First-principles data

Q: What does PBEsol give for tetragonal Sc2BGe2 (space group I4/mmm)?
A: The volume is 18.3 Å³/atom.

Q: What does Tersoff (force field) give for tetragonal GeSi2 (space group I-4m2)?
A: The volume is 20.8 Å³/atom.

Task: estimate the PBE result for GeBiGaSe4 (space group I-4m2).
Answer: lattice constant a 5.719 Å, lattice constant c 10.89 Å, density 6.220 g/cm³ and mean distance to the nearest neighbour 2.740 Å

Q: What does r2SCAN+D3(BJ) give for monoclinic MgSnO2 (space group Pm) (at 16 gigapascals)?
A: The lattice constant a is 4.579 Å, the lattice constant b is 3.187 Å, the lattice constant c is 10.48 Å, the density is 5.727 g/cm³, the mean distance to the nearest neighbour is 1.975 Å and the mean distance from the Mg site to its 4 nearest neighbours is 1.951 Å.

Task: estimate the r2SCAN+D3(BJ)-ATM result for Ag2ZnSnS4 (space group I-42m).
Answer: energy of formation -0.53 eV/atom

Q: What does r²SCAN give for cubic NbGe (space group Fm-3m)?
A: The volume is 18.2 Å³/atom.

Q: What does PBEsol give for a sheet of PtZrS2Se2 (remark: doubtful)?
A: The ionization energy is 5.37 eV.

Task: estimate the r²SCAN result for Ru3ZrN4 (space group C2/m).
Answer: mean distance from the Ru site to its 6 nearest neighbours 2.145 Å

Q: What does GLLB-SC give for cubic perovskite CsCdF3 (space group Pm-3m) (+1.2% shear strain between [001] and [110])?
A: The theoretical band gap is 6.30 eV.

Task: estimate the PBEsol result for monoclinic NaCrO2 (sodium chromium oxide) (space group C2/m) (-4.5% isotropic strain within the (001) plane) (remark: doubtful).
Answer: mean electron mass 1.55 m_e

Task: estimate the PW91 result for cubic ordered Sr0.5Ba0.5TiO3 (space group Fm-3m).
Answer: energy of formation -3.40 eV/atom

Task: estimate the rev-vdW-DF2 result for orthorhombic SnZrSe4 (space group Cmmm) (at 4.5 gigapascals).
Answer: theoretical band gap 0.00 eV

Task: estimate the PBE result for rhombohedral Mn2OSe (space group R-3m).
Answer: largest spin moment on one atom 3.955 μB

Experimentally, FeCr2S4 (Fd-3m) at ambient pressure has a volume of 17.85 Å³/atom (diffraction).
Q: What does PBE give for spinel iron thiochromite (space group Fd-3m) (at 5 gigapascals)?
A: The volume is 16.4 Å³/atom.

Q: What does LDA give for trigonal Ga2Cd2O5 (space group P-3m1)?
A: The lowest optical phonon at the zone centre (negative if imaginary) is 50.48 cm⁻¹.

Q: What does r²SCAN give for CoAg3Cu2Sn6 (space group P-3m1)?
A: The energy of formation is 0.10 eV/atom.

Q: What does PBEsol give for orthorhombic NbTiGe2 (space group Amm2) (ε_biax = +1.5% in the (100) plane, all other strains zero)?
A: The density of states at the Fermi level is 0.517 states/eV per atom, the mean Fermi velocity is 5.094 10⁵ m/s, the energy relative to the unstrained cell is 6.572 meV/atom and the mean in-plane stress, positive in tension is 4.306 GPa.

Task: estimate the PET-OMat-S (machine-learned potential) result for CaMg2Al2 (space group Cm).
Answer: volume 24.5 Å³/atom

Q: What does HSEsol give for hexagonal MoSSe (space group P-6m2) (-0.5% uniaxial deformation along [11-20])?
A: The theoretical smallest direct gap is 1.456 eV.

Q: What does CHGNet 0.3.0 (machine-learned potential) give for cubic V2LiO4 (space group Fd-3m) (-4.5% uniaxial deformation along [001])?
A: The energy relative to the unstrained cell is 0.703 meV/atom and the uniaxial stress, positive in tension is -1.022 GPa.

Q: What does PBEsol give for WC-type hafnium monosulfide (space group P-6m2) (remark: doubtful)?
A: The density of states within about 0.2 eV of the Fermi level is 0.070 states/eV per atom.

Q: What does PBEsol give for B2 ZrRu (space group Pm-3m) (+2.4% biaxial strain in the (001) plane, other dimensions held)?
A: The density of states within about 0.2 eV of the Fermi level is 0.331 states/eV per atom, the mean Fermi velocity is 6.272 10⁵ m/s, the energy relative to the unstrained cell is 27.21 meV/atom and the mean in-plane stress, positive in tension is 10.29 GPa.

Q: What does PBE give for tetragonal NbTaO5 (space group I4mm)?
A: The volume is 19.0 Å³/atom.

Q: What does PET-OMAD-S (machine-learned potential) give for orthorhombic MoTiHf2Si4 (space group Pmmm) (at 6 gigapascals)?
A: The volume is 15.0 Å³/atom.

Task: estimate the SevenNet-l3i5 (machine-learned potential) result for InAlS3 (space group R32).
Answer: shear modulus (Hill average) 28.45 GPa, Young's modulus (Hill average) 76.67 GPa, elastic constant C11 133.1 GPa, elastic constant C12 73.05 GPa, elastic constant C13 53.24 GPa and elastic constant C33 130.1 GPa

Q: What does PBEsol give for orthorhombic Al6Re (space group Cmcm) (+2.4% uniaxial deformation along [100])?
A: The density of states within about 0.4 eV of the Fermi level is 0.245 states/eV per atom.

Task: estimate the PET-OMAD-S (machine-learned potential) result for trigonal ordered W0.5Mo0.5N (space group P-3m1).
Answer: energy of formation -0.51 eV/atom

Experiment gives PtV3 (Pm-3n) a volume of 13.95 Å³/atom (diffraction).
Task: estimate the PBEsol result for A15 PtV3 (space group Pm-3n).
Answer: volume 13.4 Å³/atom

Experimentally, AgI (P63mc) has a band gap of 2.8 eV.
Task: estimate the HSE06@PBE result for cubic AgI (silver monoiodide) (space group Fm-3m).
Answer: theoretical smallest direct gap 3.209 eV

Q: What does PBEsol give for orthorhombic SnHfO4 (space group Cmmm) (+3% isotropic strain within the (001) plane)?
A: The static permittivity is 18.7.

Q: What does PBE0@PBE give for rhombohedral HfLi8O6 (space group R-3) (at 9 gigapascals)?
A: The theoretical smallest direct gap is 8.541 eV.

Task: estimate the PET-MAD-S 1.6 (machine-learned potential) result for half-Heusler PtTiGe (space group F-43m).
Answer: energy of formation -0.98 eV/atom